wurtzite indium(III) arsenide(10-10) surface (P63mc, No. 186), thickness t = 14.9 Å by GGA-PBE => CBM depth below vacuum 4.36 eV [experiment: InAs (zincblende, F-43m): electron affinity 4.92 eV (298 K)]
CdHgBr4 (C2/m, No. 12), two-dimensional crystal, 2L by r²SCAN+rVV10 => CBM depth below vacuum 4.90 eV
InGaAlSb3(11-20) surface (P3m1, No. 156), thickness t = 4.4 Å by PBE+D3 => CBM depth below vacuum 3.51 eV
Mg3Zn2O5(0 1 0) surface (Immm, No. 71), thickness t = 8.6 Å by r²SCAN => CBM depth below vacuum 2.19 eV
In2SeS(1 0 0) surface (Pmn21, No. 31), thickness t = 6.1 Å by PBE0@PBE (remark: doubtful: the step to a band edge, which was taken from another method's bands, may not hold here) => CBM depth below vacuum 4.16 eV
LuSc2N3(0 1 0) surface (Immm, No. 71), thickness t = 6.9 Å by LAK => CBM depth below vacuum 2.89 eV
β-InSe (P63/mmc), sheet, 1 layer by HSE06@PBE => CBM depth below vacuum 4.08 eV [experiment: InSe (layered, R3m): electron affinity 4.45 eV (few layers)]
titanium(IV) sulfide, two-dimensional crystal by HSE => CBM depth below vacuum 5.52 eV
thortveitite-type YDS(1 1 0) surface, thickness t = 5.4 Å by PBE0@PBE => CBM depth below vacuum 1.63 eV
CuTaS3(0 0 1) surface (Pnma, No. 62), thickness t = 11.7 Å by GGA-PBEsol => CBM depth below vacuum 5.18 eV
calcium orthostannate(0 1 0) surface (Pbam, No. 55), thickness t = 14.5 Å by GGA-PBE => CBM depth below vacuum 2.30 eV
In2O3 (C2/m), (001) surface, 13.2 Å film by GGA-PBEsol => CBM depth below vacuum 5.81 eV [experiment: In2O3 (Ia-3): electron affinity 4.45 eV]
hexagonal cadmium selenide(10-10) surface, thickness t = 3.7 Å by rVV10 => CBM depth below vacuum 3.92 eV [experiment: CdSe (hexagonal, P63mc): electron affinity 4.95 eV]
CsKTe3 (Cmc21), (110) surface, 20.8 Å film by PBE+D3 => CBM depth below vacuum 3.72 eV
rocksalt aluminum nitride(1 1 0) surface, thickness t = 8.6 Å by SCAN => CBM depth below vacuum 3.38 eV [experiment: AlN (wurtzite, P63mc): electron affinity 1.9 eV (298 K)]
SnGeO4(0 1 0) surface (P21/c, No. 14), thickness t = 9.8 Å by HSE06@PBE => CBM depth below vacuum 6.22 eV
Sb2STe2 (R3m, No. 160), two-dimensional crystal, 2L by BLYP (remark: doubtful) => CBM depth below vacuum 3.58 eV
SnBiSbTe4 (P21/m, No. 11), two-dimensional crystal, layer number N = 1 by HSE06@PBE => CBM depth below vacuum 4.10 eV
palladium thiophosphate (P-3m1, No. 164), two-dimensional crystal, 2L by r²SCAN => CBM depth below vacuum 4.73 eV
Mg4SiGe(1 0 1) surface (P4/mmm, No. 123), thickness t = 7.2 Å by r²SCAN => CBM depth below vacuum 2.53 eV
bismuth trioxide(0 0 1) surface (P-421c, No. 114), thickness t = 8.3 Å by r²SCAN+rVV10 => CBM depth below vacuum 4.38 eV
Al2PAs(11-20) surface (R3m, No. 160), thickness t = 13.8 Å by PW91 => CBM depth below vacuum 4.62 eV
BiSb3Se6, neutral vacant Se site (site 1 of 6) in a sheet, cell size N_atoms = 20 by GGA-PBE => CBM depth below vacuum 4.57 eV
orthorhombic arsenic, two-dimensional crystal, 3L by r²SCAN+D4 => CBM depth below vacuum 4.12 eV